Simulation summary

compound, space group, system, functional, remark, work function [eV], experimental value
In2GaTeSe2, -, "neutral Ga vacancy (next to 1 In, 2 Se and 1 Te) in a sheet, 36-atom cell", r²SCAN, doubtful, 5.7, -
tantalum(IV) selenide, No. 64, "two-dimensional crystal, 1 layer", rVV10, -, 5.5, "TaSe2 (P63/mmc): work function = 5.5 eV (film, 4 layers, in-situ ultraviolet photoemission)"